Calculated properties

Ba₂HfTaO₆ (No. 225) was studied in r²SCAN, where its magnetic moment per atom equals 0.00 μB/atom. RuRh₃Pd₆ (No. 156) was studied in PBE, where its magnetic moment per atom equals 0.00 μB/atom. KNb₃O₆ (No. 182) was studied in r2SCAN+rVV10, where its heat of formation equals -2.62 eV per atom. Within r2SCANh, LiLuS₂ (No. 141) is found to have an atomic volume of 19.4 Å³ per atom. Within PBE, Cs5Cu2F8 (Immm) is found to have a calculated VBM–CBM gap of 1.33 eV. ordered RbI₁.₅Br₁.₅ (No. 11) was studied in HSE06, where its calculated direct gap E_g^dir equals 2.85 eV. Zn2SiTe4 (I-4) was studied in r²SCAN, where its atomic volume equals 29.7 Å³ per atom. Within r²SCAN, PaUTiO₆ (No. 2) is found to have an atomic volume of 12.6 Å³ per atom. VTc₂Rh (No. 63) was studied in r²SCAN, where its magnetic moment per atom equals 0.00 μB/atom. Within r²SCAN, ordered Mg₀.₅Cd₀.₅ (No. 187) (no spin) is found to have a heat of formation of -0.06 eV per atom. As measured, CdMg (Pmma) has a formation enthalpy of -16.7 kJ/mol (298 K). MgMn2O4 (I41/amd) was studied in PBE+U, where its mass per unit volume equals 4.13 g cm⁻³. M-type LuTaO4 (C2/c) was studied in r2SCAN+rVV10, where its magnetic moment per atom equals 0.00 μB/atom. Within r²SCAN, TiF₃ (No. 221) is found to have a heat of formation of -3.63 eV per atom. Experimentally, TiF3 (R-3c) has a formation enthalpy of -1435 kJ/mol (298 K). Cs2AgBiBr6 (R-3m) was studied in HSEsol, where its calculated direct gap E_g^dir equals 1.80 eV, its calculated SOC-corrected band gap equals 1.05 eV, its mass per unit volume equals 4.91 g cm⁻³ and its energy above the convex hull of competing phases equals 24 meV atom⁻¹. In experiments on Cs2AgBiBr6 (Fm-3m), the smallest direct gap is 2.5 eV (film, optical absorption) and the band gap is 1.79 eV (single crystal, 300 K, diffuse reflectance). Within r²SCAN, Sr₂NiIr₃ (No. 194) is found to have a heat of formation of -0.22 eV per atom. Within HSE06, Tl₂Cu₂HfTe₄ (No. 132) is found to have a calculated VBM–CBM gap of 0.84 eV. Within PBE, BeMnO₃ (No. 167) is found to have a mass per unit volume of 4.42 g cm⁻³, an energy above the convex hull of competing phases of 133 meV atom⁻¹ and a cohesion energy of 5.37 eV per atom. Within r²SCAN, K₂Pt₃Ge (No. 63) is found to have a heat of formation of -0.27 eV per atom. GaAlO3 (R32) was studied in r²SCAN, where its atomic volume equals 9.1 Å³ per atom. SnIBr (Pnma) was studied in r2SCAN+rVV10, where its atomic volume equals 33.5 Å³ per atom. Ca₃Y₂Sb₄ (No. 164) was studied in HSE06, where its calculated VBM–CBM gap equals 0.84 eV. Be₂₄B₄C₁₁ (No. 44) was studied in r2SCAN+rVV10, where its mass per unit volume equals 2.48 g cm⁻³, its energy above the convex hull of competing phases equals 42 meV atom⁻¹ and its cohesion energy equals 5.44 eV per atom. Within r²SCAN, Mg₄MnO₅ (No. 87) is found to have a heat of formation of -2.73 eV per atom. Within r²SCAN, Li₄La₃Sn₄ (No. 71) is found to have a magnetic moment per atom of 0.00 μB/atom.